Simulation summary

| Compound | Space group | System | Functional | Remark | Result | observed |
|---|---|---|---|---|---|---|
| Co2PdFe4 | I4mm, tetragonal | +1.6% biaxial strain in the (110) plane, other dimensions held | HSE | - | computed band gap 0.00 eV | - |
| Mg3InN3 | P63/mmc, hexagonal | - | GGA-PBEsol | - | lowest Γ-point phonon frequency excluding acoustic modes (imaginary reported as negative) 23.24 cm^-1 | - |
| MnH2 | I4/mmm | at 10 GPa | GGA-PBEsol | not the ground state | relative volume variation -11.47 % | - |
| HfSTe | R-3m, rhombohedral | - | r²SCAN+rVV10 | - | V/N 26.7 Å^3/atom | - |
| C7H7ClO4 | P-1, triclinic | at 2 GPa | rVV10 | - | computed min. direct gap 2.596 eV | - |
| Ca2Pt2Al | Immm, orthorhombic | - | BLYP | - | mean density of states in a window of roughly ±0.2 eV centred on EF 0.429 states/eV per atom | - |
| KZC | C2/m, monoclinic | - | GGA-PBEsol | - | bulk modulus B0 18 GPa | - |
| TiIrCuAl5 | P3m1 | +3% biaxial strain in the (0001) plane | MVS | - | mean density of states in a window of roughly ±0.2 eV centred on EF 0.502 states/eV per atom | - |
| B2 NiAl | Pm-3m | - | optB88-vdW | - | V/N 12.0 Å^3/atom | volume 11.96 Å³/atom (diffraction) |
| Cu3AgTiTe4 | I222, orthorhombic | -2.4% biaxial strain in the (001) plane | GLLB-SC | - | computed min. direct gap 1.574 eV | - |
| aluminum antimonide | Pa-3, cubic | - | GGA-PBEsol | doubtful: the gap is so narrow that the bands may be crossed or inverted | computed min. direct gap 0.019 eV | AlSb (cubic): smallest direct gap 2.3 eV (4.2 K, at the Γ point) |
| Cd4SeSPo2 | Ama2, orthorhombic | - | LDA | doubtful: it includes the strain energy of another functional's geometry | relative energy E_rel (reference: I-4 ordering) 11.11 meV/atom | - |
| Y6In2CN | P4/mmm, tetragonal | - | SevenNet-0 (machine-learned potential) | - | lowest Γ-point phonon frequency excluding acoustic modes (imaginary reported as negative) 48.64 cm^-1 | - |
| Sr3TiFe2O9 | P4/mmm, tetragonal | -0.8% uniaxial strain along [110] | PBEsol+DMFT | - | maximum long-time d-shell magnetic moment in the paramagnetic phase 3.731 Bohr magnetons; largest instantaneous d-shell magnetic moment 3.897 Bohr magnetons | - |
| Ba3Sr2CaPd3Ag3 | C2, monoclinic | +1% biaxial strain in the (100) plane | r²SCAN | - | mean density of states in a window of roughly ±0.4 eV centred on EF 0.484 states/eV per atom; E_strain 1.161 meV/atom; average of the two in-plane principal stresses (tension taken as positive) 0.587 GPa | - |
| LaYAl2 | Amm2, orthorhombic | - | vdW-DF-cx | - | mean density of states in a window of roughly ±0.2 eV centred on EF 1.038 states/eV per atom; average Fermi velocity 2.798 10⁵ m/s | - |
| PdPtSi | P4/nmm | - | r²SCAN | - | mean density of states in a window of roughly ±0.2 eV centred on EF 0.272 states/eV per atom | - |
| α-quartz silicon dioxide | P3221, trigonal | +3% shear strain between [0001] and [11-20] | GGA-PBEsol | - | computed band gap 5.64 eV | unstrained SiO2 (quartz, P3121): band gap 9.0 eV (approximate) |
| GaB2As2Sb | Imm2, orthorhombic | +1% biaxial strain in the (100) plane | r²SCAN | - | V/N 18.1 Å^3/atom | - |
| SnHgSeTe | I-4m2, tetragonal | - | r²SCAN | - | computed band gap 0.00 eV | - |
| Mg3CdZn2Te6 | Cm, monoclinic | - | HSE | - | computed min. direct gap 2.437 eV | - |
| YScAu2Sn2 | P3m1, trigonal | - | PET-MAD-S 1.6 (machine-learned potential) | - | bulk modulus B0 82 GPa | - |
| SrPdCuZn | R3m, rhombohedral | - | PET-OMat-S (machine-learned potential) | - | C44 11.77 GPa; Voigt-Reuss-Hill Poisson ratio ν_VRH 0.314; polycrystalline longitudinal sound velocity 3.493 km s⁻¹; transverse elastic wave velocity in the polycrystal 1.818 km s⁻¹; ΘD (elastic) 216.0 K | - |
| 27H-silicon carbide | P3m1, trigonal | - | HSE | - | computed band gap 2.86 eV | SiC (4H, P63mc): band gap 3.25 eV (indirect) |